DFT results

Calculations on Zr4Ta3TiGe4 (space group I-42m) with LDA yield a mean atomic volume of 17.6 Å³ per atom. With MS0, we obtain for B2 RuHf (space group Pm-3m, no. 221) a mean atomic volume of 16.6 Å³ per atom. In the lab, it shows a volume of 16.90 Å³/atom (diffraction).